DFT results

orthorhombic In1 La2 Te1 [Pmmm, orthorhombic] by HSE06 hybrid DFT → computed band gap 0.0 eV
wurtzite-derived zinc silicon nitride by WC → electron band mass 0.33 m_e
CaInAsSe [R3m] by r2SCAN meta-GGA → formation energy from the elements -1.1 eV atom⁻¹
tetragonal Au2 Ba1 P2 [I4/mmm, tetragonal] by r2SCAN meta-GGA → volume 21 Å3/atom
Ge2Se3 [C2/c] by r2SCAN meta-GGA (remark: doubtful: it relaxed to a cell whose proportions differ from the given one's by over 8%) → volume 26 Å3/atom
trigonal Cd1 Cl6 Cs1 Ga1 [P312, trigonal] by MACE-MPA-0 (machine-learned potential) → formation energy from the elements -1.5 eV atom⁻¹
Y2CoPt3Si4 [P-4m2] by SevenNet-0 (machine-learned potential) → volume 17 Å3/atom
CsK2RhO2 [I4/mmm], +3% biaxial strain in the (001) plane by HSE06 hybrid DFT → volume 25 Å3/atom
tetragonal Cr1 Cu2 Ge1 Se4 [I-42m, tetragonal] by PET-OMat-S (machine-learned potential) → lowest zone-center optical phonon frequency (negative if imaginary) 56.32 cm-1
tetragonal Al1 Mn2 [I4/mmm, tetragonal] by r2SCAN meta-GGA → computed band gap 0.0 eV
tetragonal Ag1 Nb3 [P4/nmm, tetragonal] by DFT (PBEsol) → volume 17 Å3/atom
rhombohedral Al1 Ga4 N1 P4 [R3m, rhombohedral] by HSE06 hybrid DFT → computed band gap 0.9 eV
orthorhombic indium vanadate [Cmcm, orthorhombic], +1% biaxial strain in the (001) plane by r2SCAN meta-GGA (remark: doubtful) → hole effective mass m_h* harmonically averaged over directions 1.496 m_e
half-Heusler YNiSb, +0.8% biaxial strain in the (001) plane by DFT (PBEsol) → computed band gap 0.2 eV
orthorhombic Co2 Ni1 Pd1 Sn4 [Amm2, orthorhombic] by PET-OMat-S (machine-learned potential) → volume 18 Å3/atom
monoclinic C20H8S2 [P2_1/c, monoclinic], at 4 GPa by DSH → computed minimum direct band gap 3.238 eV
trigonal Al2 C2 Cr3 Nb1 [P3m1, trigonal], -2% biaxial strain in the (0001) plane by rMS-RPBEl (remark: doubtful: the average over energy may be far from the value at the Fermi level itself, and can even change the other way) → mean density of states in a window of roughly ±0.2 eV centred on E_F 0.613 states/eV per atom
orthorhombic Al5 Co2 Ni1 Pt1 Ru1 [Amm2, orthorhombic] by r2SCAN meta-GGA → cell length a 3.052 Å, b-axis length 4.041 Å, c-axis lattice parameter 20.19 Å, density ρ 8.102 g/cm^3, average nearest-neighbor distance 2.487 Å
AgZn2ScSe4 [Pm] by HSE06 hybrid DFT → computed band gap 1.9 eV
vacancy-ordered double perovskite Cs2TeBr6 [Fm-3m], +1.5% uniaxial strain along [001], other dimensions held by AM05 → computed band gap 2.2 eV; vs experimental value: unstrained Cs2TeBr6 (Fm-3m): optical gap = 1.9 eV (powder, absorption edge)
orthorhombic Ag5 Ni1 Pt4 [Pmmm, orthorhombic] by MACE-MPA-0 (machine-learned potential) → lowest zone-center optical phonon frequency (negative if imaginary) 19.72 cm-1
hexagonal barium sulfide [P6_3/mmc, hexagonal] by HSE06 hybrid DFT → volume 32 Å3/atom; vs experimental value: BaS (Fm-3m): volume = 32.58 Å³/atom (diffraction)
hexagonal Ge1 Ru2 [P6_3/mmc, hexagonal] by PET-OMat-S (machine-learned potential) → volume 14 Å3/atom
trigonal F6 Li1 Rb1 Rh1 [P312, trigonal] by AM05 → bulk modulus B_0 22 GPa